Calculated properties

* GaS [P-6m2]: DFT-LDA theoretical smallest direct gap 1.287 eV; vs measured: GaS (phase not stated): smallest direct gap 3.05 eV (single crystal, 77 K)
* 6H-carborundum, +1.5% biaxial strain in the (0001) plane, other dimensions held: HSE06@PBE theoretical smallest direct gap 4.164 eV; vs measured: unstrained SiC (cubic, F-43m): smallest direct gap 6.0 eV (300 K)
* HfSn3S8 [R-3m]: HSE06@PBE theoretical smallest direct gap 1.633 eV
* Ga2Al2SnO8 [C2/m]: r²SCAN+D3(BJ) theoretical smallest direct gap 3.821 eV
* Al5BN6 [P3m1]: LAK theoretical smallest direct gap 4.883 eV
* ordered ScGa0.5Al0.5O3 [R3], +3% biaxial strain in the (0001) plane: HSEsol theoretical smallest direct gap 5.930 eV
* Sr4As2O [I4/mmm], +3% uniaxial strain along [110], other dimensions held: HSE06@PBE theoretical smallest direct gap 2.027 eV
* WMoSe4 [P-6m2]: DFT-LDA theoretical smallest direct gap 1.287 eV; vs measured: WMoSe4 (alloy, P63/mmc): smallest direct gap 1.56 eV (optical absorption at room temperature)